Formula & Space group & System & Functional & Remark & Cell volume per atom [A^3/atom] & lab value \\
\hline
tetragonal Ni2Ce3O6 & I4/mmm & - & r2SCAN & doubtful & 13 & - \\
orthorhombic WTiB & Cmcm & - & optB86b-vdW & - & 12 & - \\
tetragonal Li3PSe4 & I-42m & - & SevenNet-0 (machine-learned potential) & - & 24 & - \\
hexagonal NaGeSb & P63mc & under biaxial strain of +1% in the (0001) plane & vdW-DF-cx & - & 28 & - \\
hexagonal SnSc4C2Sb & P-6m2 & - & PBEsol & - & 18 & - \\
Mn3CuN & P-4m2 & - & HSE06 & - & 13 & - \\
monoclinic Bi2Au2KCs3 & Pm & - & AM05 & - & 42 & - \\
tetragonal AlNi7 & I4/mmm & under biaxial strain of +1.5% in the (100) plane & EAM (force field) & - & 11 & - \\
rhombohedral ordered MgSe0.8Te0.2 & R3m & - & LDA & - & 27 & - \\
trigonal CsGeSbI6 & P312 & external pressure of 1 GPa & LAK & - & 46 & - \\
trigonal GaBNP & P3m1 & - & BLYP & - & 12 & - \\
cubic SnCo2Mn & Fm-3m & - & r2SCAN & - & 13 & volume 13.57 Å³/atom (diffraction) \\
WP2 & C2/m & -3% uniaxial strain along [100] & r2SCAN & - & 14 & unstrained WP2 (C2/m): volume 14.60 Å³/atom (diffraction) \\
monoclinic ordered PtAs0.5P1.5 & P21 & - & PET-OMAD-S (machine-learned potential) & - & 16 & - \\
cubic NiMn3 & Pm-3m & - & PBEsol & doubtful & 10 & - \\
trigonal Ga5In3Se5S3 & P3m1 & under biaxial strain of -0.75% in the (0001) plane & HSE06+D3(BJ) & - & 24 & - \\
trigonal HgCd2Te3 & P3m1 & - & LDA & - & 33 & - \\
hexagonal SiPdGe & P-62m & - & r2SCAN & - & 18 & - \\
monoclinic NbScO4 & C2/m & - & PET-OMAD-S (machine-learned potential) & - & 14 & - \\
trigonal InHgRbF6 & P312 & - & PBEsol & - & 20 & - \\
TiCu2Sb & P4/mmm & - & LDA & - & 15 & - \\
orthorhombic Al3Ag4 & Immm & under biaxial strain of -1% in the (001) plane & BEEF-vdW & - & 17 & - \\
monoclinic GaAlIn3Sb5 & Cm & - & HSE06 & - & 33 & - \\
monoclinic AlZnAgS3 & Cm & - & PBEsol & - & 20 & - \\